Simulation summary

- monoclinic Ac₄NiMn₃O₁₂ (C2/m): r2SCAN+U atomic volume 12.4 Å³/atom
- orthorhombic NdCr₂Fe₂Al₈ (Fmmm): r²SCAN atomic volume 15.8 Å³/atom
- RbAu (P63/mmc): r²SCAN atomic volume 42.0 Å³/atom; vs observed: RbAu (Pm-3m): volume = 34.41 Å³/atom (293 K, diffraction)
- Cr6PdGa4 (I4/mmm), (001) surface: r²SCAN work function 4.09 eV
- (112)-oriented monoclinic Fe₅Co₃Ni₂ surface (P2/m): r²SCAN work function 4.83 eV
- tetragonal Ni₄Pd₅Cu (P4/mmm): r²SCAN modulus of rigidity 67 GPa, tensile modulus 180 GPa
- AgInO(AsO4) (P-1): HSE06+D3 net spin moment 0.00 μB per atom
- triclinic CrSn₃P₄ (P1̄): r2SCAN+rVV10 formation enthalpy -0.12 eV/atom